Calculated properties

At the optB86b-vdW level, ilmenite-type lithium metaarsenate shows a cell volume per atom of 10 Å³ per atom. When LiAsO3 (R-3) is measured, the volume is 9.48 Å³/atom (diffraction).
At the the study of doping limits (r2SCAN+rVV10, against HSE06's band edges) level, CdBe₄Te₅ (I4̄m2, tetragonal) shows an n-type doping limit below the conduction band minimum of 1.00 eV and a Fermi-level limit for hole doping, measured upward from the top of the valence band of -0.83 eV.
According to DD-RSH-CAM with spin-orbit coupling, Ag2GaAlTe4 (I-4) has a calculated energy by which the lowest direct gap exceeds the band gap with the DD-RSH-CAM functional of 0.00 eV.
At the r²SCAN level, Cu7Ge (P-6m2) shows a magnetic moment of 0.0 μB per atom.
At the r2SCAN+rVV10 level, Sr₃Au₂ (R3̄, rhombohedral) shows an elongation of the Wulff shape of 1.08, a flatness of the minimum-surface-energy crystal shape of 1, a surface area fraction of the dominant form on the equilibrium crystal shape of 33 %, a surface energy weighted by Wulff facet area fractions of 0.623 J/m^2, an energy of formation of a 5 nm nanocrystal of -0.501 eV/atom and a Wulff crystal sphericity of 0.96.
According to r²SCAN, the (101̄1) facet of AlHf₃N₂ (P6₃/mmc, hexagonal) has a surface energy of 2.0 J/m^2.
At the r2SCAN+rVV10 level, Sc₂CoAgSn₂ (P3m1, trigonal) shows a bulk modulus K of 85 GPa.
According to r²SCAN, KZrS₂ (R3̄m, rhombohedral) has a magnetic moment of 0.0 μB per atom.
According to r²SCAN, the (021) facet of Ag₁₆In₁₅AsSe₁₆S₁₆ (C2, monoclinic) has a surface energy of 0.4 J/m^2.
At the r2SCAN+rVV10 level, CaNbO₃ (Pnma, orthorhombic) shows a crystal density of 4.95 g/cm3, a decomposition energy ΔEd (compound minus competing phases) of 57 meV/atom, a crystal binding energy relative to isolated atoms of 6.62 eV/atom and a total density of states (TDOS) at EF of 0.33 per eV per atom.
At the HSE level, Ba24CrZr5O36 (P-1) shows a calculated bandgap of 2.6 eV.
According to r²SCAN, La₅C₂Br₉ (P1̄, triclinic) has a magnetic moment of 0.0 μB per atom.